Calculated properties

Compound, Space group, System, Theory, Result, lab value
zinc-blende cadmium(II) sulfide, "F-43m, cubic", +0.5% uniaxial deformation along [001], r²SCAN, volume 25.5 Å³ per atom, unstrained CdS (F-43m): volume 24.81 Å³/atom (diffraction)
tungsten diarsenide, "C2/m, monoclinic", +2% uniaxial deformation along [010], HSE, volume 16.9 Å³ per atom, -
GeBi4Te7, "P-3m1, trigonal", -, M06, computed E_gap 1.65 eV, band gap 0.21 eV (electrical resistivity)
Sr2TeI2, P-3m1, -1% biaxial strain in the (0001) plane, DFT-LDA, strain energy E_s 1.046 meV atom⁻¹; avg. in-plane stress (+ = tension) -0.371 GPa, -
NaLaAuAs, "F-43m, cubic", -, PET-OMat-S (machine-learned potential), "lowest ω_opt(Γ) (< 0 if imaginary) 69.35 cm^-1; directionally averaged lattice thermal conductivity κ_L at 300 K 1.009 W/(m·K); isotopically pure lattice thermal conductivity κ_pure at 300 K, averaged over x, y and z 1.009 W/(m·K)", -
Mg3BN3, P4/mmm, -, GGA-PBEsol, volume 10.7 Å³ per atom, Mg3BN3 (P63/mmc): volume 12.46 Å³/atom (diffraction)
RuAl3, "P-3m1, trigonal", -, vdW-DF-cx, computed E_gap 0.00 eV, -
In2B2P3As, "P-4m2, tetragonal", -, r²SCAN, ρ 4.735 g/cm^3; avg. NN distance r_NN 2.248 angstrom; length of lattice vector a 3.623 angstrom; unit cell dimension c 11.20 angstrom; mean distance between the boron site and the 4 closest atoms 2.097 angstrom, -
BaCu2Sn, R-3m, -, HSE, computed E_gap 0.00 eV, -
Ti2ZnN, "P63/mmc, hexagonal", "(0001) biaxial strain, ε = +1%", AM05, volume 13.0 Å³ per atom, -
silver indium diselenide, "Pmn21, orthorhombic", -, HSE, computed E_gap 0.00 eV, "AgInSe2 (chalcopyrite, I-42d): band gap 1.24 eV (300 K)"
Be4CdSSe4, Imm2, -, GGA-PBEsol, static dielectric constant κ 8.6, -